We ran GGA-PBEsol on lithium tantalate in Cmcm, orthorhombic (-3% (100) biaxial strain) (remark: without LO-TO splitting) and found that its highest-frequency Γ mode without LO–TO splitting is 902 cm⁻¹.

When GeO2 in C2221 (-2% biaxial strain in the (001) plane) is calculated with HSE06@PBE, the computed band gap is 5.39 eV. In the lab, unstrained GeO2 (amorphous) shows an optical gap of 5.6 eV (absorption edge, fused glass).

When FeB-type hafnium monosilicide (+1% (001) biaxial strain) is calculated with GGA-PBE, the computed band gap is 0.00 eV.

When Hf1 O6 Pb2 Sn1 in I4/m, tetragonal is calculated with GGA-PBE (remark: doubtful: it includes the strain energy of another functional's geometry), the enthalpy of formation is -1.93 eV/atom.

We ran SevenNet-l3i5 (machine-learned potential) on body-centered cubic niobium (pressurized to 4 GPa) and found that its cell volume per atom is 17.9 Å³/atom. Measurements on Nb (Im-3m) at ambient pressure find a volume of 18.07 Å³/atom (diffraction).

When AlSb in Cmcm (-3% uniaxial strain along [010]) is calculated with GGA-PBEsol, the largest Sb–ligand distance in the first coordination shell is 2.858 Å and the mean lateral strain ε_lat is 0.912 %.

When a freestanding sheet of S4 Sb1 Sc1 Sn1 is calculated with r²SCAN (remark: doubtful), the electron affinity (EA) is 4.20 eV.

When titanium orthosilicate in Pmn2₁, orthorhombic is calculated with SCAN, the electron band mass is 1.24 m_e.

We ran DFT-LDA on rubidium lead bromide in Pm-3m, cubic (pressurized to 2 GPa) and found that its G_Hill is 9.71 GPa, its Hill-averaged Young's modulus is 26.59 GPa, its elastic constant C11 is 82.73 GPa, its elastic constant C12 is 9.30 GPa and its elastic constant C44 is 2.15 GPa.

When Ge2 Mg1 O6 Zn1 in R3, rhombohedral (+2.4% uniaxial deformation along [11-20]) is calculated with GGA-PBEsol, the c is 13.77 Å, the crystal density is 5.513 g/cm³, the nearest-neighbor distance averaged over all atoms is 1.907 Å, the d_min(Zn–first shell) is 1.987 Å, the largest Zn–ligand distance in the first coordination shell is 2.008 Å and the mean lateral strain ε_lat is -0.656 %.

We ran GLLB-SC on ideal β-cristobalite silica (+2.4% uniaxial deformation along [001]) and found that its electron band mass is 0.62 m_e. In experiments on SiO2 (amorphous), the electron mass is 0.5 m_e (film, tunnelling effective mass, thermally grown thin oxide, Fowler-Nordheim tunnelling).

We ran GGA-PBEsol on Ge2 Ni3 Pt1 Si2 in Pm, monoclinic (+2.4% (100) biaxial strain) and found that its cell volume per atom is 13.6 Å³/atom.

We ran GGA-PBE on Ge7 Sn3 in Cm, monoclinic and found that its cell volume per atom is 27.4 Å³/atom.

We ran PET-OMat-S (machine-learned potential) on Cd1 Pb1 S1 Se1 in Pmm2, orthorhombic and found that its cell volume per atom is 33.0 Å³/atom.

We ran MACE-MPA-0 (machine-learned potential) on MgHgIn4S8 in F-43m (+3% biaxial strain in the (110) plane) and found that its E(ε) − E(0) is 13.32 meV/atom and its mean in-plane stress (negative in compression) is 2.987 GPa.

We ran r²SCAN+rVV10 on Mo2 Se1 Te3 in P3m1, trigonal and found that its cell volume per atom is 24.3 Å³/atom.

We ran HSE06@PBE on Al4 As2 P1 Sb1 in Pm, monoclinic (biaxially strained by -3% in the (001) plane, cell otherwise fixed) and found that its computed band gap is 0.88 eV.

We ran GGA-PBE on As3 Ca4 Cd4 Cl4 P1 in P-6m2, hexagonal (-0.5% (0001) biaxial strain) (remark: doubtful: the gap is so narrow that the bands may be crossed or inverted) and found that its computed band gap is 0.08 eV.

We ran GGA-PBE on Cd2 Cu1 Se4 Sn1 in C2/m, monoclinic (pressurized to 12 GPa) and found that its density of states within about 0.2 eV of the Fermi energy is 0.289 states/eV per atom.

When ReO3-type tungsten trioxide is calculated with GW (G₀W₀@PBE), the computed band gap is 0.91 eV. Experiment gives WO3 (P21/c) a band gap of 2.7 eV.

When C2 Nb1 V1 in Fd-3m, cubic is calculated with r²SCAN (remark: doubtful: it includes the strain energy of another functional's geometry), the energy per atom referenced to the R-3m atomic arrangement is 1.099 meV/atom.

We ran PBE+D3(BJ) on Al3 Ga5 S2 Se6 in P3m1, trigonal and found that its a-axis lattice constant is 3.718 Å, its c is 31.86 Å, its crystal density is 4.213 g/cm³, its nearest-neighbor distance averaged over all atoms is 2.437 Å, its d_min(Al–first shell) is 2.446 Å and its largest Al–ligand distance in the first coordination shell is 2.562 Å.

When Cd1 Mg2 Se4 Zn1 in Pm, monoclinic is calculated with PET-OMat-S (machine-learned potential), the enthalpy of formation is -0.95 eV/atom.

When CaTiCo10 in P6/mmm is calculated with PET-OMat-S (machine-learned potential), the cell volume per atom is 13.1 Å³/atom.

We ran DFT-LDA on L12 Pd₃Au in Pm-3m, cubic and found that its cell volume per atom is 14.7 Å³/atom.

We ran TPSS on Mo1 V1 Zn6 in P4/mmm, tetragonal and found that its density of states within about 0.2 eV of the Fermi energy is 0.312 states/eV per atom.

We ran MACE-MPA-0 (machine-learned potential) on Ag1 Au1 Sn3 in C2, monoclinic and found that its cell volume per atom is 24.3 Å³/atom.

We ran GGA-PBEsol on Ag1 Co4 Rh1 in P-6, hexagonal (+3% (10-10) biaxial strain) and found that its total magnetic moment per atom is 1.33 Bohr magnetons per atom.

We ran revPBE on Br4 Cs1 Cu1 Rb1 in I-4m2, tetragonal (remark: doubtful: the run may have ended in a false, metastable or unconverged electronic or spin state) and found that its total magnetic moment per atom is 0.00 Bohr magnetons per atom.

When As1 Ni6 P3 Sc1 in P-6m2, hexagonal (-2.4% uniaxial deformation along [0001]) is calculated with GGA-PBE, the density of states within about 0.4 eV of the Fermi energy is 0.565 states/eV per atom, the E(ε) − E(0) is 4.045 meV/atom and the axial stress under uniaxial loading (tensile positive) is -3.787 GPa.

We ran DFT-LDA on Al1 Ga2 In3 P6 in Cm, monoclinic (+2.25% (001) biaxial strain) and found that its electron band mass is 0.10 m_e.

When La3 N3 O4 Ti2 in I-4m2, tetragonal is calculated with GGA-PBEsol, the hole effective mass mh* harmonically averaged over directions is 0.569 m_e.